Crystal  Symmetry  System  Functional  Remark  Result  measured
Ga₂NP  P3m1  -  PET-MAD-S 1.6 (machine-learned potential)  -  frequency of the lowest Γ-point optical mode (negative values denote imaginary frequencies) 101.9 cm-1  -
Sr₂Zr₂Sb₃Cl₃  Amm2  on the lattice of Sr2Zr2As3Cl3  PBE  -  average nearest-neighbor distance 2.786 Å; mean radius of the first coordination shell around the antimony site 2.784 Å  -
Sn₅S₂Se₂Te  Imm2  -  LDA  -  volume per atom 25.7 Å³ per atom  -
AlInGa₂S₆  R3  +3% uniaxial strain along [11-20]  LDA  -  conduction-band effective mass 0.11 m_0  -
In₂Ga₂SeTe₃  Fmm2  -1.5% biaxial strain in the (100) plane  r²SCAN+rVV10  doubtful: the gap is so narrow that the bands may be inverted  harmonic average of the effective mass of holes over crystal directions 0.298 m_0  -
antiperovskite Fe₃NiN  -  at 4.5 GPa  SCAN  -  electronic density of states at the Fermi level N(E_F) 0.679 states/eV per atom; near-E_F spin polarization -71.83 %; maximum local spin moment 2.602 μ_B  -
La2NiS4  I4/mmm  -  r2SCAN  -  electronic DOS in a window of about ±0.2 eV centered on the Fermi energy 0.594 states/eV per atom; near-E_F spin polarization -48.04 %; maximum local spin moment 0.887 μ_B  -
NiVP₂O₈  P2₁/m  -  r2SCAN  -  total magnetic moment per atom 0.08 μB per atom  -
WMoSe₄  P-6m2  -  vdW-DF-cx  -  frequency of the lowest Γ-point optical mode (negative values denote imaginary frequencies) 33.15 cm-1  -
KTaO₃  Pm-3m  +2% biaxial strain in the (001) plane  SevenNet-l3i5 (machine-learned potential)  -  volume per atom 13.5 Å³ per atom  unstrained KTaO3 (Pm-3m): volume 12.69 Å³/atom (298 K, diffraction)
AuCu₂Ti  F-43m  -  PBEsol  -  volume per atom 14.0 Å³ per atom  -
Ge₃N₄  I-43d  -  PBEsol  -  lattice constant a 6.808 Å; calculated density 5.767 g cm⁻³; average nearest-neighbor distance 1.848 Å  Ge3N4 (phase not stated): density 5.25 g/cm³ (300 K)
Mo4SSe7  Cm  -  LDA  -  harmonic average of the effective mass of holes over crystal directions 0.849 m_0  -
10H-SiC  P3m1  +1% uniaxial strain along [1-100]  r2SCAN  -  volume per atom 10.4 Å³ per atom  unstrained SiC (P3m1): volume 10.34 Å³/atom (diffraction)
fluorite MgF₂  Fm-3m  -2% uniaxial strain along [110]  vdW-DF-cx  -  conduction-band effective mass 0.49 m_0  -
In₃Al₃PAs₅  P3m1  -  PBE  -  volume per atom 25.9 Å³ per atom  -
Zn2SeS  P3m1  -  r2SCAN  -  calculated bandgap 2.01 eV  -
Ti2TaNb3N6  Cm  +2.4% biaxial strain in the (100) plane  PBE  doubtful: the average over energy may be far from the value at the Fermi level itself, and can even change the other way  electronic DOS in a window of about ±0.4 eV centered on the Fermi energy 0.448 states/eV per atom  -
NbWS₄  -  two-dimensional crystal, -1.5% biaxial strain in its plane  PET-OMat-S (machine-learned potential)  -  strain energy E_s 6.639 meV per atom; average in-plane stress σ_2D (+ tensile, − compressive) -2.333 N/m  -
MgO  -  -  GW (G0W0 from PBE)  -  calculated bandgap 6.85 eV  band gap 7.67 eV (ground-state structure, not zinc-blende; at Γ)
GaN  -  -3% biaxial strain in the (11-20) plane  Stillinger-Weber (force field)  -  volume per atom 11.1 Å³ per atom  unstrained GaN (P63mc): volume 11.52 Å³/atom (diffraction)
CaTiO₂Se  P3m1  -  MACE-MPA-0 (machine-learned potential)  without LO-TO splitting  highest Γ-point phonon frequency 546 cm-1  -
TiWO5  Pmc21  -  rev-vdW-DF2  -  volume per atom 15.1 Å³ per atom  -
zinc-blende CdS  F-43m  -  AM05+SOC  -  calculated E_g (direct) 1.126 eV  band gap 2.42 eV (sphalerite, 298 K)